Calculated properties

r2SCAN meta-GGA run on hexagonal AlCoTa in P6̄2m finished: bulk modulus = 198 GPa
r2SCAN meta-GGA run on orthorhombic Al₆IrFe₅ in Cmmm finished: bulk modulus = 153 GPa
r2SCAN meta-GGA run on Ti6MnSn2 in P-62m finished: bulk modulus = 112 GPa
r2SCAN meta-GGA run on hexagonal AlZn₂Ni in P6₃/mmc finished: bulk modulus = 124 GPa
r2SCAN meta-GGA run on tetragonal MgSrGe in P4/nmm finished: bulk modulus = 44 GPa
r2SCAN meta-GGA run on monoclinic ScCuCaSe₃ in P2₁/m finished: bulk modulus = 58 GPa
r2SCAN meta-GGA run on orthorhombic Ga₅Zr₃ in Cmcm finished: bulk modulus = 120 GPa
r2SCAN meta-GGA run on tetragonal Pd₇ScSi₂ in I4/mmm finished: bulk modulus = 170 GPa
r2SCAN meta-GGA run on Sr2GaGe in P21/m finished: bulk modulus = 38 GPa
r2SCAN meta-GGA run on Sr2IrAgN in P4/mmm finished: bulk modulus = 75 GPa
r2SCAN meta-GGA run on monoclinic BiInLa₄ in C2/c finished: bulk modulus = 37 GPa
r2SCAN meta-GGA run on Pd2PtCu2Au2 in C2/m finished: bulk modulus = 177 GPa
r²SCAN+rVV10 run on NaSmTe2 in R-3m finished: bulk modulus = 33 GPa
r2SCAN meta-GGA run on tetragonal SnInCoLa₂ in P4/mmm finished: bulk modulus = 61 GPa
r2SCAN meta-GGA run on orthorhombic Ni₅YP₂ in Immm finished: bulk modulus = 177 GPa
r2SCAN meta-GGA run on orthorhombic GaAuCa₂ in Amm2 finished: bulk modulus = 42 GPa
r2SCAN meta-GGA run on Sc6As5Te in C2/m finished: bulk modulus = 88 GPa
r²SCAN+rVV10 run on C16H40Br6Mg4O5 in I-4 finished: bulk modulus = 10 GPa
r2SCAN meta-GGA run on KNaLaTaO5 in P4/nmm finished: bulk modulus = 80 GPa
r²SCAN+rVV10 run on orthorhombic ZnTbRbTe₃ in Cmcm finished: bulk modulus = 24 GPa
r2SCAN meta-GGA run on Sr3InSn3 in C2/m finished: bulk modulus = 37 GPa
r2SCAN meta-GGA run on orthorhombic Y₆O in Pnma finished: bulk modulus = 52 GPa
r2SCAN meta-GGA run on orthorhombic RuSeS in Fdd2 finished: bulk modulus = 151 GPa
r2SCAN meta-GGA run on tetragonal ordered RhGa₀.₅Al₀.₅ in P4/mmm finished: bulk modulus = 216 GPa
r2SCAN meta-GGA run on rhombohedral RhYBa₃O₆ in R3̄c finished: bulk modulus = 109 GPa
r2SCAN meta-GGA run on rhombohedral ordered BaPd₃As₀.₅P₀.₅ in R3̄m finished: bulk modulus = 96 GPa
r2SCAN meta-GGA run on Mn4Ga2CN in P-3m1 finished: bulk modulus = 122 GPa
r2SCAN meta-GGA run on shortite Na₂Ca₂C₃O₉ finished: bulk modulus = 68 GPa; vs measured: bulk modulus = 56.6 GPa (single crystal, single-crystal X-ray diffraction to 14 GPa)
r2SCAN meta-GGA run on Fe13Ir3 in P4/mmm finished: bulk modulus = 206 GPa
r2SCAN meta-GGA run on monoclinic NiZrHfSi₂ in C2/m finished: bulk modulus = 170 GPa
r2SCAN meta-GGA run on cubic Co₂HfSc in Fm3̄m finished: bulk modulus = 132 GPa
r²SCAN+rVV10 run on rhombohedral AuSr₈N₄ in R3̄m finished: bulk modulus = 35 GPa